Calculated properties

When Mg2Pd (P6222) is calculated with MACE-MPA-0 (machine-learned potential) (remark: without LO-TO splitting), the top optical phonon is 266 cm-1. We ran PET-OMAD-S+D3(BJ) (machine-learned potential) on Al2AsSb (P-4m2) (remark: without LO-TO splitting) and found that its top optical phonon is 362 cm-1. We ran CHGNet 0.3.0 (machine-learned potential) on CuAu-I ordered InGaAs2 (P-4m2) (+0.8% biaxial strain in the (001) plane) (remark: without LO-TO splitting) and found that its top optical phonon is 168 cm-1. We ran PET-OMat-S (machine-learned potential) on LaInN2 (P4/mmm) (remark: without LO-TO splitting) and found that its top optical phonon is 408 cm-1. We ran PET-OMAD-S (machine-learned potential) on tetragonal CsO2 (I4/mmm) (-3.6% biaxial strain in the (001) plane, other dimensions held) (remark: without LO-TO splitting) and found that its top optical phonon is 1187 cm-1. Experimentally, unstrained CsO2 (I4/mmm) has a highest zone-centre phonon of 1136 cm⁻¹ (single crystal, Raman). We ran PBE+D3 on Cd3SSeTe (P3m1) (remark: without LO-TO splitting) and found that its top optical phonon is 262 cm-1. When NiSi2 (Fm-3m) is calculated with PBE (remark: without LO-TO splitting), the top optical phonon is 312 cm-1. We ran PET-OMAD-S (machine-learned potential) on LiAuTe (Fddd) (remark: without LO-TO splitting) and found that its top optical phonon is 315 cm-1. When MoWO5 (I4mm) is calculated with PET-OMat-S (machine-learned potential) (remark: without LO-TO splitting), the top optical phonon is 936 cm-1. When Na2PdC2 (P-3m1) (-1% biaxial strain in the (0001) plane) is calculated with PBEsol (remark: without LO-TO splitting), the top optical phonon is 1847 cm-1. In experiments on unstrained Na2PdC2 (P-3m1), the highest zone-centre phonon is 1862 cm⁻¹ (powder, Raman). When Y3ReO8 (Cmcm) is calculated with MACE-MPA-0 (machine-learned potential) (remark: without LO-TO splitting), the top optical phonon is 816 cm-1. When GaAlN2 (P-6m2) is calculated with LDA (remark: without LO-TO splitting), the top optical phonon is 689 cm-1. When A-type Y2O3 (P-3m1) (+1% biaxial strain in the (10-10) plane) is calculated with PBEsol (remark: without LO-TO splitting), the top optical phonon is 507 cm-1. In experiments on unstrained Y2O3 (Ia-3), the highest zone-centre phonon is 592 cm⁻¹ (powder, Raman). When Ge2HfSnO6 (P4/m) is calculated with MACE-MPA-0 (machine-learned potential) (remark: without LO-TO splitting), the top optical phonon is 699 cm-1. We ran MACE-MPA-0 (machine-learned potential) on Ge3ZrHf2O9 (P4/mmm) (remark: without LO-TO splitting) and found that its top optical phonon is 789 cm-1. When rutile MgF2 (P4_2/mnm) is calculated with RPBE (remark: without LO-TO splitting), the top optical phonon is 471 cm-1. Measurements on it find a highest zone-centre phonon of 511.2 cm⁻¹ (rutile, single crystal, 300 K, Raman spectroscopy). When Zr5Al2C3 (R-3m) is calculated with PET-OMAD-S (machine-learned potential) (remark: without LO-TO splitting), the top optical phonon is 573 cm-1. When GeSn2SiO8 (Cmm2) is calculated with MACE-MPA-0 (machine-learned potential) (remark: without LO-TO splitting), the top optical phonon is 800 cm-1. We ran LDA on NaCl-type GaN (-4.5% biaxial strain in the (001) plane) (remark: without LO-TO splitting) and found that its top optical phonon is 448 cm-1. Experimentally, unstrained GaN (F-43m) has a highest zone-centre phonon of 552 cm⁻¹. When Sc2InN3 (I4/mmm) is calculated with PET-OMat-S (machine-learned potential) (remark: without LO-TO splitting), the top optical phonon is 559 cm-1. When Ru4GeSi3 (R3) is calculated with PBEsol (remark: without LO-TO splitting), the top optical phonon is 435 cm-1. When Al4P3Sb (Cm) is calculated with PET-OMat-S (machine-learned potential) (remark: without LO-TO splitting), the top optical phonon is 424 cm-1. When Sb2Se2Te (R-3m) (-0.5% uniaxial strain along [1-100]) is calculated with PBE+D3(BJ) (remark: without LO-TO splitting), the top optical phonon is 193 cm-1. We ran PET-OMat-S (machine-learned potential) on Na3PO4 (I-42m) (on the lattice of Na3VO4) (remark: without LO-TO splitting) and found that its top optical phonon is 922 cm-1. We ran PBEsol on L12 TiNi3 (remark: without LO-TO splitting) and found that its top optical phonon is 280 cm-1. When Pd3Fe (Pmmn) is calculated with MACE-MPA-0 (machine-learned potential) (remark: without LO-TO splitting), the top optical phonon is 210 cm-1. When Fe3Co3Pb2C2 (Pmmm) is calculated with SevenNet-0 (machine-learned potential) (remark: without LO-TO splitting), the top optical phonon is 469 cm-1. When PbBrI (P3m1) is calculated with r2SCAN+rVV10 (remark: without LO-TO splitting), the top optical phonon is 122 cm-1. We ran PBE on orthorhombic perovskite NaTaO3 (Pnma) (+2% uniaxial strain along [001]) (remark: without LO-TO splitting) and found that its top optical phonon is 911 cm-1. We ran PBE on MgTlH3 (Pm-3m) (+3% biaxial strain in the (110) plane) (remark: without LO-TO splitting) and found that its top optical phonon is 1071 cm-1. We ran LDA on ScSbSeTe2 (R3m) (remark: without LO-TO splitting) and found that its top optical phonon is 245 cm-1. We ran PET-MAD-S 1.6+D3(BJ) (machine-learned potential) on ScInN2 (R-3m) (at 4 GPa) (remark: without LO-TO splitting) and found that its top optical phonon is 633 cm-1.